Computed values

With r²SCAN, we obtain for Cl3NaNi [R-3, rhombohedral] a largest spin moment on one atom of 1.625 μB.
Calculations on CaMnO8Se2 [C2/m, monoclinic] with LDA+U yield a largest spin moment on one atom of 4.509 μB.
Calculations on Ca2CoO3 [P-3m1] (on the lattice of Ca2MnO3) with r2SCAN+rVV10 yield a largest spin moment on one atom of 2.664 μB.
Calculations on CaF6InV [P312, trigonal] (-2.25% [0001] uniaxial strain) with HSEsol yield a largest spin moment on one atom of 1.645 μB, an energy relative to the unstrained cell of 0.581 meV/atom and a uniaxial stress, positive in tension of -0.459 GPa.
Calculations on PtV [Pm-3m, cubic] (in the unit cell of VRu) with r²SCAN yield a largest spin moment on one atom of 1.959 μB.
With PBEsol+U, we obtain for alpha-BiFeO3 (-1% [0001] uniaxial strain) a largest spin moment on one atom of 4.268 μB. As measured, BiFeO3 (R3c) has an ordered moment of 3.9 μB (for Fe, give or take 0.2, including the spin that spreads onto neighbouring oxygen, at 5 K, by inelastic neutron scattering, on a single crystal).
Calculations on Ba2CeO6Ru [Fm-3m, cubic] with HSE06 (remark: doubtful: differences from other cells or methods may come from unequal k-meshes, smearings or other settings) yield a largest spin moment on one atom of 1.207 μB.
Calculations on La2FeZnO6 [R-3] (at 15 GPa) with HSE06 yield a largest spin moment on one atom of 1.829 μB.